rhombohedral InGaSSe (No. 160), under uniaxial strain of -1.5% in the [11-20] direction; PBE+D3; calculated electronic band gap: 1.0 eV
4H-SiC, (0001) biaxial strain, ε = -1%; GLLB-SC; hole effective mass (harmonic mean over directions): 0.688 m_e; vs lab value: unstrained SiC (4H, P63mc): hole mass = 1 m_e (300 K)
Mg2GeSiN4 (Pc), +1.5% uniaxial strain along [010]; revPBE+D3; calculated minimum vertical band gap: 3.552 eV
orthorhombic SrTiO<sub>3</sub> (No. 38); DFT (PBEsol); atomic volume: 12 A^3/atom; vs lab value: SrTiO3 (Pm-3m): volume = 11.91 Å³/atom (diffraction)
Cu3Au-type MnNi<sub>3</sub>, -2.25% equibiaxial strain in (001), other strain components zero; DFT (PBE); mean NN distance: 2.465 angstrom; shortest Ni–neighbor distance in the first coordination shell: 2.465 angstrom; maximum first-shell Ni–neighbour separation r<sub>max</sub>: 2.493 angstrom
rhombohedral V<sub>3</sub>InO<sub>6</sub> (No. 146), magnetic ordering: ferromagnetic; DFT (r2SCAN); magnetic moment: 0.2 Bohr magnetons per atom
zinc-blende GaAs, (001) biaxial strain, ε = -2%; DFT (r2SCAN); atomic volume: 22 A^3/atom; vs lab value: unstrained GaAs (F-43m): volume = 22.59 Å³/atom (diffraction)
monoclinic PbSnSTe (No. 12), under uniaxial strain of -0.5% in the [010] direction; DFT (LDA); atomic volume: 27 A^3/atom
trigonal AuInS<sub>2</sub> (No. 156); SevenNet-0 (machine-learned potential) (remark: doubtful: it includes the strain energy of another functional's geometry); formation energy per atom: -0.3 eV atom⁻¹
trigonal PbSi<sub>3</sub>C<sub>3</sub>Sn (No. 156); DFT (PBE); density of electronic states g(E) within roughly 0.2 eV on either side of the Fermi level: 0.214 states/eV per atom
W2Mo2STe7 (Pm); GW (G0W0 from PBEsol); calculated minimum vertical band gap: 0.987 eV
tetragonal AgCu (No. 123), +3% [001] uniaxial strain, lateral dimensions fixed; MS2 (remark: doubtful: the k-mesh, or the interpolation on it, may be too coarse); strain energy per atom: 4.208 meV/atom; σ<sub>uniaxial</sub> (tensile > 0): 4.586 GPa
fcc Ti; MACE-MPA-0 (machine-learned potential); atomic volume: 17 A^3/atom; vs lab value: Ti (P63/mmc): volume = 17.66 Å³/atom (diffraction)
tetragonal RuNiAl<sub>2</sub> (No. 123), under uniaxial strain of -1.5% in the [100] direction; DFT (PBE); density of electronic states g(E) within roughly 0.2 eV on either side of the Fermi level: 0.348 states/eV per atom; average v<sub>F</sub>: 5.316 10⁵ m/s
hexagonal TaSSe (No. 187); PBE+D3(BJ); volumetric mass density: 8.176 g cm⁻³; mean NN distance: 2.520 angstrom; unit-cell edge length a: 3.362 angstrom; unit-cell parameter c: 24.23 angstrom
orthorhombic MgSiAs<sub>2</sub>O<sub>8</sub> (No. 38), under uniaxial strain of -2% in the [010] direction; DFT (r2SCAN) (remark: doubtful); hole effective mass (harmonic mean over directions): 3.306 m_e
orthorhombic PbHfS<sub>3</sub> (No. 62); DFT (PBEsol); calculated minimum vertical band gap: 1.397 eV
cubic BaTiO3 (Pm-3m), +1% uniaxial strain along [110]; DFT (r2SCAN); atomic volume: 13 A^3/atom; vs lab value: unstrained BaTiO3 (Pm-3m): volume = 13.61 Å³/atom (diffraction)
orthorhombic ZnGeN<sub>2</sub> (No. 33), (001) biaxial strain, ε = -3%; DFT (PBEsol); conduction-band effective mass: 0.19 m_e
rhombohedral HfZrO<sub>4</sub> (No. 166), under 3 GPa pressure; AM05; conduction-band effective mass: 0.81 m_e
hexagonal In<sub>5</sub>C<sub>3</sub>N (No. 186); DFT (PBEsol); volumetric mass density: 6.974 g cm⁻³; mean NN distance: 2.189 angstrom; unit-cell edge length a: 3.691 angstrom; unit-cell parameter c: 25.19 angstrom; mean first-shell distance ⟨R⟩ for the In site: 2.220 angstrom
FePb2TaO6 (Fm-3m); PET-OMat-S (machine-learned potential); atomic volume: 13 A^3/atom
YSc2InN4 (R3m), -3.6% biaxial strain in the (0001) plane; DFT (PBEsol); conduction-band effective mass: 0.36 m_e
tetragonal Sc<sub>2</sub>InN<sub>3</sub> (No. 139), -2.25% [001] uniaxial strain, lateral dimensions fixed; GW (G0W0 from PBE); calculated minimum vertical band gap: 1.467 eV
hexagonal Sc<sub>5</sub>PtSb<sub>3</sub> (No. 193); LAK (remark: doubtful: it includes the strain energy of another functional's geometry); formation energy per atom: -0.9 eV atom⁻¹
CoNiSi2 (Pmn21), +2.25% shear strain between [001] and [010]; GFN1-xTB (tight binding); strain energy per atom: 2.003 meV/atom; shearing stress (τ): 2.176 GPa
cubic K<sub>2</sub>TaBiO<sub>6</sub> (No. 225); DFT (r2SCAN); formation energy per atom: -2.1 eV atom⁻¹
monoclinic Ag<sub>6</sub>MnFe<sub>2</sub>O<sub>6</sub> (No. 15); PBE+U; formation energy per atom: -0.8 eV atom⁻¹
trigonal ZrWMo<sub>4</sub>N<sub>6</sub> (No. 156), under uniaxial strain of -2.4% in the [1-100] direction; DFT (PBEsol); density of electronic states g(E) within roughly 0.4 eV on either side of the Fermi level: 0.415 states/eV per atom; strain energy per atom: 9.216 meV/atom; σ<sub>uniaxial</sub> (tensile > 0): -12.02 GPa
monoclinic CuIn<sub>2</sub>Sn<sub>2</sub> (No. 15); DFT (PBEsol); formation energy per atom: 0.0 eV atom⁻¹
WSiC2 (Cm); PET-OMAD-S (machine-learned potential) (remark: without LO-TO splitting); highest optical phonon frequency at Γ: 813 cm^-1
hexagonal CsBa<sub>2</sub>PCl<sub>2</sub> (No. 187); PET-OMat-S (machine-learned potential); isotropic shear modulus μ (Hill approximation): 10.81 GPa; polycrystalline Young's modulus (Hill): 28.00 GPa; elastic stiffness constant C<sub>11</sub>: 38.93 GPa; elastic stiffness constant C<sub>12</sub>: 19.15 GPa; elastic stiffness constant C<sub>13</sub>: 11.50 GPa; elastic stiffness constant C<sub>33</sub>: 43.09 GPa